[DFT (PBEsol)] In2Ga3AlP6 (P-4m2), at the lattice parameters of In2Ga3AlAs6: computed minimum direct energy gap = 0.570 eV
[hybrid DFT (HSE06)] ScCuSSe (P3m1): computed minimum direct energy gap = 2.355 eV, reciprocal of the direction-averaged inverse hole effective mass = 0.619 m0
[HISS+SOC] Sr2Se3 (I41md), on the lattice of Ba2Se3: computed minimum direct energy gap = 1.877 eV
[HSE12] Ba4Te3S (Pm-3m): computed minimum direct energy gap = 2.692 eV
[hybrid DFT (HSE06)] CuNbO3 (R-3), at the lattice parameters of CuVO3: computed minimum direct energy gap = 2.338 eV; vs experimental value: unstrained CuNbO3 (C2/m): smallest direct gap = 2.09 eV (powder, diffuse reflectance)
[HSE12s] antiperovskite Sr3NSb (Pm-3m), -1% biaxial strain in the (001) plane: computed minimum direct energy gap = 0.891 eV; vs experimental value: unstrained Sr3NSb (Pm-3m): band gap = 1.15 eV (powder, diffuse reflectance)
[DFT (PBEsol)] LiHfPdGa (F-43m), at the lattice parameters of LiTiPdGa: computed minimum direct energy gap = 1.724 eV
[TASK] HfSn2S2Se4 (P3m1): computed minimum direct energy gap = 1.700 eV
[hybrid DFT (HSE06)] MgCN2 (R-3m): computed minimum direct energy gap = 5.902 eV
[hybrid DFT (HSE06)] GeSe (P3m1): computed minimum direct energy gap = 1.411 eV; vs experimental value: GeSe (orthorhombic layered, Pnma): smallest direct gap = 1.21 eV (300 K, photoreflectance)
[DFT (LDA)] Na2CdSiSe2Te2 (C2), at the lattice parameters of Ag2CdSiSe2Te2: computed minimum direct energy gap = 0.976 eV
[hybrid DFT (HSE06)] wurtzite BeSe: computed minimum direct energy gap = 4.993 eV; vs experimental value: BeSe (zincblende, F-43m): smallest direct gap = 5.5 eV (direct gap at zone centre)
[hybrid DFT (HSE06)] stannite Cu2HgGeTe4 (I-42m): computed minimum direct energy gap = 0.409 eV, reciprocal of the direction-averaged inverse hole effective mass = 0.110 m0
[DD-r2SCANH+SOC] K2YO6I (Fm-3m): computed minimum direct energy gap = 5.898 eV
[DFT (LDA)] MgSc2SnO6 (R3), at 12 GPa: computed minimum direct energy gap = 4.379 eV
[hybrid DFT (HSE06)] InAl7N5AsP2 (Pm), -1% strain applied along the [010] axis: computed minimum direct energy gap = 0.268 eV
[hybrid DFT (HSE06)] MgHgTe2 (Pmn21), at 4 GPa (remark: doubtful: two programs disagree under PBEsol): computed minimum direct energy gap = 1.633 eV
[DFT (r2SCAN)] SnGeSi6 (R3m): computed minimum direct energy gap = 0.424 eV
[HSE06+D3(BJ)] dehydroxylated pyrophyllite (Al2Si4O11) (P-1), +1.5% [010] uniaxial strain, lateral dimensions fixed: computed minimum direct energy gap = 6.144 eV, total energy per atom referenced to zero strain = 1.818 meV/atom, tension-positive uniaxial stress = 3.079 GPa
[WC] β-NaFeO2-type MgSiN2, ε_biax = +0.8% in the (001) plane: computed minimum direct energy gap = 4.510 eV; vs experimental value: MgSiN2 (Pna21): smallest direct gap = 6.35 eV (film, optical transmittance)
[hybrid DFT (HSE06)] Ca4RuN4 (P-1): computed minimum direct energy gap = 1.192 eV
[OFR2] AgZn2AlTe4 (I-42m), at 1.5 GPa: computed minimum direct energy gap = 1.462 eV
[hybrid DFT (HSE06)] monoclinic Ga2S3 (Cc), ε_biax = +1.2% in the (001) plane: computed minimum direct energy gap = 2.940 eV; vs experimental value: unstrained Ga2S3 (α, monoclinic, Cc): optical gap = 3.44 eV
[hybrid DFT (HSE06)] ScGe2TaO8 (I-4): computed minimum direct energy gap = 5.310 eV